* sodium lithium zinc oxide Na3Li3ZnO4 [P6_3mc, hexagonal]: DFT-r2SCAN magnetic moment 0.00 Bohr magnetons per atom
* protactinium niobium oxide PaNbO5 [Pnma, orthorhombic]: revTPSS volume per atom 14.3 Å^3/atom
* niobium nickel boride Nb5Ni2B5 [Cmcm, orthorhombic]: DFT-r2SCAN crystal density 7.88 g cm⁻³, formation energy ΔE_cp relative to the most competing phases 23 meV per atom, cohesive energy of the solid 6.75 eV atom⁻¹, electronic DOS g(E_F) 0.43 per eV per atom
* MgGa2GeP4 [I-42m, tetragonal]: DFT-HSE06 (remark: with a line 92% as strong at 367 cm⁻¹) position of the strongest IR peak (HSE06) 389 cm-1
* CsCuO [Pnma], temperature: 300: Boltzmann equation in r²SCAN+U r2SCAN+U BTE lattice thermal conductivity κ_lat at room temperature, averaged over x, y and z 1.34 W/(m·K), lowest directional κ_L at room temperature (r2SCAN+U, phonon BTE) 0.90 W/(m·K), lattice thermal conductivity anisotropy κ_max/κ_min at room temperature (r2SCAN+U, BTE) 2.47, mean fractional linewidth ⟨Γ/ω⟩ at room temperature from the r2SCAN+U phonon Boltzmann equation 4.93 %, proportion of κ_lat due to intermode phonon tunnelling at room temperature (Boltzmann transport, r²SCAN+U) 10.51 %
* ordered In0.25Ga0.75N [P-4m2, tetragonal], temperature: 300: Boltzmann equation in PET-MAD, on a structure that the potential relaxed and DFT didn't relative coherence contribution to the lattice thermal conductivity at room temperature (BTE, machine-learned potential) 0.00 %, fraction of the scattering of heat-carrying phonons arising from four-phonon (4ph) processes at room temperature in a Boltzmann transport calculation with a machine learning interatomic potential (MLIP) 5.0 %, phonon mean free path at 50% cumulative lattice thermal conductivity at room temperature (BTE, machine-learning potential) 148.2 nm, lattice contribution to the a-axis thermal conductivity at room temperature (MLFF + BTE) 103.05 W/(m·K), κ_ph,b (300 K, MLIP + BTE) 103.05 W/(m·K), lattice thermal conductivity along the c axis at room temperature (BTE, MLIP) 63.24 W/(m·K) [expt.: In0.25Ga0.75N (alloy, P63mc): thermal conductivity = 2.8 W/(m K) (film, 608 nm, 295 K, time-domain thermoreflectance)]
* CuBe2BS4 [I-42m]: DD-RSH-CAM with spin-orbit coupling computed minimum direct energy gap less the fundamental gap with the dielectric-dependent range-separated hybrid DD-RSH-CAM 0.00 eV
* CoCr(BO3)2 [P2/c, monoclinic]: r²SCAN+U formation energy per atom -2.21 eV atom⁻¹
* cesium copper cadmium sulfide Cs4Cu2Cd5S8 [Pban, orthorhombic]: DFT-r2SCAN K_0 24 GPa
* Lu3Sc4MgIr8 [P4/mmm]: DFT-r2SCAN volume per atom 17.1 Å^3/atom
* vanadium tungsten chloride VWCl6 [P-31m, trigonal]: r²SCAN+U+rVV10 formation energy per atom -1.24 eV atom⁻¹
* PbBi2MgTi2O9 [P3c1, trigonal]: DFT-HSE06 (remark: with spin-orbit coupling) formation energy ΔE_cp relative to the most competing phases 42 meV per atom
* zinc beryllium oxide ZnBeO2 [I-42d, tetragonal], temperature: 300, mass of: Zn, mass: 9.0: Boltzmann equation in r²SCAN, with Zn's mass set to 9 Tr(κ_ph)/3 at room temperature from the phonon Boltzmann equation at the r2SCAN level, with one atomic species assigned a different mass 77.25 W/(m·K), maximum directional κ_L at room temperature from the r2SCAN phonon Boltzmann transport equation with one element's mass modified 80.31 W/(m·K), lattice thermal conductivity along the least conductive direction at room temperature (BTE, r2SCAN, one element's atomic mass modified) 71.12 W/(m·K), ratio of κ_ph along the most conductive direction to that along the least conductive at room temperature with one element assigned a different mass (Boltzmann transport, r²SCAN meta-GGA) 1.13, direction-averaged κ_L at room temperature without isotope scattering (r2SCAN phonon BTE, modified atomic mass for one element) 78.59 W/(m·K), average phonon linewidth-to-frequency ratio at room temperature from the r2SCAN Boltzmann transport equation with the mass of one element modified 0.39 %
* rhombohedral lanthanum oxyfluoride [R-3m, rhombohedral]: DFT-HSE06 computed smallest direct gap 5.85 eV
* ordered GaGe0.5Si2.5As [R-3m, rhombohedral], temperature: 300, bands: hse06, doping: 20: r²SCAN's bands fitted to HSE06's (with spin-orbit coupling) HSE06+SOC band gap of the bands used (negative for band overlap) 0.54 eV
* Cs2Te2S [Cc, monoclinic]: DD-r²SCANH with spin-orbit coupling energy by which the lowest direct gap exceeds the band gap with the DD-r2SCANH functional 0.05 eV